Calculated properties

We ran r²SCAN on 1T-vanadium disulfide (remark: the magnetic order is undecided) and found that its magnetic moment per atom is 0.3 μB per atom.
We ran r²SCAN on Ag2Re4O13 (I4/mmm) and found that its magnetic moment per atom is 0.0 μB per atom.
We ran PBE0 on lithium metasilicate (Li2SiO3) (Cmc21) and found that its magnetic moment per atom is 0.0 μB per atom.
We ran r2SCAN+rVV10 on ordered K0.5Li0.5ScSe2 (R-3m) and found that its magnetic moment per atom is 0.0 μB per atom.
We ran rev-vdW-DF2 on Ra2Cu3O4Br2 (I4/mmm) (remark: the magnetic order is undecided) and found that its magnetic moment per atom is 0.1 μB per atom.
When NaMoF4 (P21/c) is calculated with r2SCAN+U, the magnetic moment per atom is 0.0 μB per atom.
We ran r²SCAN on Na2PbTiO4 (P4/nmm) and found that its magnetic moment per atom is 0.0 μB per atom.
When Ba2AuN (R-3m) is calculated with r²SCAN, the magnetic moment per atom is 0.0 μB per atom.
When NaAu2In (P63/mmc) is calculated with r²SCAN, the magnetic moment per atom is 0.0 μB per atom.
We ran r2SCAN+rVV10 on Cs2LiCoCl6 (P-3m1) and found that its magnetic moment per atom is 0.0 μB per atom.
We ran r²SCAN on CdRhO3 (R-3) and found that its magnetic moment per atom is 0.2 μB per atom.
When ordered Mg0.5Zn0.5S (R-3m) is calculated with r2SCAN+rVV10, the magnetic moment per atom is 0.0 μB per atom.
We ran r2SCAN+rVV10 on Li2PtS3 (C2/m) and found that its magnetic moment per atom is 0.0 μB per atom.
We ran r2SCAN+U on Cd2FeOCl5 (P2/m) and found that its magnetic moment per atom is 0.0 μB per atom.
We ran r2SCAN+rVV10 on HgReCl6 (R3) and found that its magnetic moment per atom is 0.0 μB per atom.
When BaMoSi2O6 (I4/m) is calculated with r2SCAN+U, the magnetic moment per atom is 0.0 μB per atom.
We ran r²SCAN on NaFe(BF4)F2 (P2/c) (remark: the magnetic order is undecided) and found that its magnetic moment per atom is 0.4 μB per atom.
When BaYFe3O7 (P312) is calculated with r²SCAN, the magnetic moment per atom is 0.0 μB per atom.
When cubic calcium fluoride is calculated with r2SCAN+rVV10, the magnetic moment per atom is 0.0 μB per atom.
When Hf3Os3BeSi2 (P-62m) is calculated with r²SCAN, the magnetic moment per atom is 0.0 μB per atom.
We ran r2SCAN+rVV10 on MgMn4Ni5 (Cmmm) and found that its magnetic moment per atom is 0.1 μB per atom.
When silver bromide (AgBr) (P-3m1) is calculated with HSE, the magnetic moment per atom is 0.0 μB per atom.
We ran r2SCAN+U on cobalt trifluoride (CoF3) (C2) and found that its magnetic moment per atom is 0.2 μB per atom.
Experiment gives SrCoO3 (cubic perovskite, Pm-3m) a saturation moment per atom of 0.5 μB. We ran r2SCAN+U on strontium cobaltite (SrCoO3) (P4/mmm) and found that its magnetic moment per atom is 0.6 μB per atom.